## cadmium diiodide (CdI₂), 2D form, in-plane strain: -1.5%, biaxial
DFT-PBEsol results
mean distance to the closest neighbouring atom: 2.962 Å
separation of the outermost nuclei along the surface normal: 3.473 Å
d_min(Cd–first shell): 2.962 Å
longest Cd bond length in the first coordination shell: 2.962 Å

## body-centered cubic elemental sodium
DFT-PBEsol results
remark: doubtful
average volume per atom: 36.3 Å3/atom
measured: volume 37.71 Å³/atom (5 K, diffraction)

## monoclinic TaBiTe₄ (No. 10)
DFT (LDA) results
average volume per atom: 29.5 Å3/atom

## tetragonal Cr₂Dy₃B₂C₃ (No. 139)
DFT-PBE results
average volume per atom: 13.8 Å3/atom